Computed values

rhombohedral HgZnTe2 (R3m, #160) (biaxial ε_∥ = +1.2%, (0001) plane) was studied in PET-MAD-S 1.6 (machine-learned potential) (remark: without LO-TO splitting), where its highest-frequency Γ mode without LO–TO splitting equals 172 cm⁻¹. Within PBEsol, hexagonal MgAu3 (P63/mmc, #194) is found to have a frequency of the lowest Γ-point optical mode (negative values denote imaginary frequencies) of 58.37 cm⁻¹. Within r2SCAN, trigonal TiMoAlC (P-3m1, #164) is found to have a density of states within about 0.2 eV of the Fermi energy of 0.293 states/eV per atom. tetradymite-type Sb2SeTe2 (R-3m, #166) (ε_biax = +1.6% in the (0001) plane, all other strains zero) was studied in PET-OMat-S+D3(BJ) (machine-learned potential), where its frequency of the lowest Γ-point optical mode (negative values denote imaginary frequencies) equals 41.63 cm⁻¹. monoclinic InGa3N4 (Cm, #8) (biaxial ε_∥ = -3%, (100) plane) was studied in LDA, where its mean atomic volume equals 12 Å^3/atom. Fe3OF5 (C2/m) was studied in PBE+U, where its net magnetic moment μ equals 0.1 μB/atom. monoclinic Pt2PdNiSi4 (Pm, #6) was studied in LDA, where its mean atomic volume equals 14 Å^3/atom. hexagonal IrAgGa6 (P-6m2, #187) was studied in PET-OMAD-S (machine-learned potential), where its mean atomic volume equals 17 Å^3/atom. Within PBEsol, monoclinic Pb6S5Se (C2/m, #12) (ε_biax = +3% in the (001) plane, all other strains zero) (remark: doubtful: the gap is so narrow that the bands may be inverted) is found to have a hole conductivity effective mass (directional harmonic mean) of 0.138 mₑ. monoclinic Li6SbAsO8 (P2, #3) was studied in SevenNet-l3i5 (machine-learned potential), where its isotropic shear modulus μ (Hill approximation) equals 58.36 GPa, its Hill-averaged Young's modulus equals 145.0 GPa, its VRH Poisson's ratio equals 0.242, its polycrystalline longitudinal elastic wave velocity v_l equals 6.478 km s⁻¹, its polycrystalline shear wave velocity equals 3.778 km s⁻¹ and its θ_D from the mean sound velocity equals 593.3 K. NiAs-type NiTe (ε_biax = +1% in the (0001) plane, all other strains zero) was studied in r2SCAN, where its computed energy band gap equals 0.0 eV. BaBrI (F-43m) (at 2 GPa) was studied in PBEsol, where its computed energy band gap equals 3.9 eV. Experiment gives BaBrI (Pnma) at ambient pressure an optical gap of 5.3 eV (78 K). monoclinic CuScBr4 (C2/m, #12) was studied in PBE+D3(BJ), where its mean distance between the scandium site and the 6 closest atoms equals 2.659 Å. rhombohedral BaTiO3 was studied in GW (G0W0 from PBE), where its computed energy band gap equals 4.2 eV. Experiment gives BaTiO3 (tetragonal, P4mm) a band gap of 3.2 eV (approximate). tetragonal RuO2 (P42/mnm, #136) (uniaxially strained by +0.5% along [001]) was studied in PET-MAD-S 1.6 (machine-learned potential), where its mean atomic volume equals 10 Å^3/atom. In experiments on unstrained RuO2 (P42/mnm), the volume is 10.46 Å³/atom (diffraction). Within PBE0, trigonal Sn3SeTe2 (P-3m1, #164) (remark: doubtful: the run may have ended in a false, metastable or unconverged electronic or spin state) is found to have a computed direct gap E_g,dir of 0.269 eV. Ga3Al5N8 (Cm) (-1% biaxial strain in the (001) plane) was studied in PBE, where its CBM effective mass equals 0.30 mₑ. Within r2SCAN+rVV10, monoclinic WPtSe4 (P2/m, #10) is found to have a heat of formation of -0.3 eV atom⁻¹. Within LDA, β-GaSe (P63/mmc, #194) is found to have a C33 of 50.76 GPa, a C44 of 12.41 GPa and a VRH Poisson's ratio of 0.261. Within PBE, orthorhombic ZrTiSi2 (Pmn21, #31) (ε_biax = +1.6% in the (010) plane, all other strains zero) is found to have an average nearest-neighbor distance ⟨d_NN⟩ of 2.577 Å, a minimum first-shell distance around Zr of 2.742 Å and a longest Zr–X distance (X = first-shell neighbor) of 2.965 Å. Within PBEsol+SOC, a 2D sheet of TiSnS3Se (in-plane ε_xx = ε_yy = +2%) is found to have a vacuum work function of 6.0 eV. tetragonal CaHgCl4 (P-4m2, #115) was studied in PBE+D3(BJ), where its CBM effective mass equals 0.37 mₑ. TiTaC2 (P4/mmm) was studied in PBE, where its heat of formation equals -0.9 eV atom⁻¹. monoclinic MgCdZn2O4 (Pm, #6) (biaxial ε_∥ = +1%, (100) plane) was studied in PBE, where its mean atomic volume equals 13 Å^3/atom.